Simulation summary

Sc1 Ti3 (P63/mmc, No. 194) by r2SCAN → mean atomic volume 18.8 Å³ per atom
Ag3 Eu1 P2 S8 (C2/c, No. 15) by r2SCAN → mean atomic volume 22.7 Å³ per atom
Al1 Rh1 Zr1 (Pnma, No. 62) by r2SCAN → mean atomic volume 17.2 Å³ per atom
Cd1 Cl6 Ge1 Rb2 (Fm-3m, No. 225) by r2SCAN+rVV10 → mean atomic volume 28.0 Å³ per atom
ZrMo6S8 (R-3) by r2SCAN → mean atomic volume 17.5 Å³ per atom
MgZr5In6 (C2/m) by r2SCAN → mean atomic volume 21.8 Å³ per atom
Ba1 In2 Mg4 (R-3m, No. 166) by r2SCAN → mean atomic volume 28.2 Å³ per atom
C1 Co2 Mg1 Rh1 (P4/mmm, No. 123) by r2SCAN → mean atomic volume 11.7 Å³ per atom
Mg2Ag5In5 (Pmmm) by r2SCAN → mean atomic volume 22.7 Å³ per atom
C24H32O5 (P1, No. 1) by r2SCAN+rVV10 → mean atomic volume 8.6 Å³ per atom
gallium orthoarsenate (Cmcm, No. 63) by r2SCAN → mean atomic volume 11.2 Å³ per atom; vs observed: GaAsO4 (P3121): volume 13.61 Å³/atom (173 K, diffraction)
La7 Y1 (Fm-3m, No. 225) by r2SCAN → mean atomic volume 36.6 Å³ per atom
CrTi5(PO4)6 (P1) by r2SCAN+U → mean atomic volume 12.2 Å³ per atom
I6 In2 Pu1 Tl1 (R3, No. 146) by r2SCAN+rVV10 → mean atomic volume 45.2 Å³ per atom
O12 Po1 Y6 (R-3, No. 148) by r2SCAN → mean atomic volume 13.9 Å³ per atom
Eu5 O12 Ru2 (C2/m, No. 12) by r2SCAN → mean atomic volume 13.8 Å³ per atom